First-principles data

Formula	Symmetry	System	Theory	Remark	Result	measured
RbBiSeTe	R3m, rhombohedral	-	GGA-PBEsol	-	calculated band gap 1.13 eV	-
YAuZn2Ge	I4mm, tetragonal	-	AM05	-	formation energy -0.55 eV per atom	-
Ca2AgAuCu2Si4	C222, orthorhombic	-	GGA-PBEsol	-	longitudinal speed of sound in a polycrystal 5.192 km/s; transverse speed of sound in a polycrystal 2.797 km/s; elastic Debye temperature 360.4 K	-
Rb2MgGeO4	I-4	-	LDA	-	elastic constant C44 30.19 GPa; highest zone-centre vibration of the computed cell 763.8 cm⁻¹; Poisson's ratio (Hill average) 0.323; longitudinal speed of sound in a polycrystal 4.865 km/s; transverse speed of sound in a polycrystal 2.486 km/s; elastic Debye temperature 331.0 K	-
In4NP3	R3m, rhombohedral	-	BLYP	doubtful: the average over energy may be far from the value at the Fermi level itself, and can even change the other way	density of states within about 0.2 eV of the Fermi level 0.061 states/eV per atom	-
Au3Cu	P63/mmc, hexagonal	-	GGA-PBEsol	-	volume 15.7 Å³ per atom	Au3Cu (Pm-3m): volume = 17.07 Å³/atom (diffraction)
Ta2NbRu	P4/mmm, tetragonal	under biaxial strain of -2.25% in the (100) plane	r²SCAN	-	lowest optical phonon at the zone centre (negative if imaginary) 125.7 cm⁻¹	-
Au4Ag2ZnCd	I4/mmm	-	PET-MAD-S 1.6 (machine-learned potential)	without LO-TO splitting	highest zone-center phonon 167 cm⁻¹	-
Sr2CaAlN3	P4/mmm, tetragonal	-	BEEF-vdW	-	volume 19.0 Å³ per atom	-
Sr3Hf2TiPt6	Cmmm	-	r²SCAN	-	mean distance from Ti to its 8 nearest neighbours 2.730 Å	-
LuNiSiN	P4/nmm, tetragonal	-	GGA-PBEsol	-	volume 12.8 Å³ per atom	-
WNi6Zn	P4/mmm, tetragonal	under biaxial strain of -1% in the (001) plane	HSE	-	density of states within about 0.2 eV of the Fermi level 0.174 states/eV per atom; energy relative to the unstrained cell 2.364 meV/atom; mean in-plane stress, positive in tension -3.319 GPa	-
Mg3CdSe4	Cmmm, orthorhombic	-	mBJ	-	calculated smallest direct gap 1.881 eV	-
Pt7Pd	Fm-3m, cubic	-	GGA-PBEsol	-	bulk modulus 279 GPa	-
KNaPH	P3m1, trigonal	-	LDA	-	calculated band gap 0.91 eV	-
ScAl2CNO	R-3m, rhombohedral	under uniaxial strain of -1.5% in the [11-20] direction	HSE	-	calculated smallest direct gap 1.731 eV; energy relative to the unstrained cell 2.773 meV/atom; uniaxial stress, positive in tension -5.417 GPa	-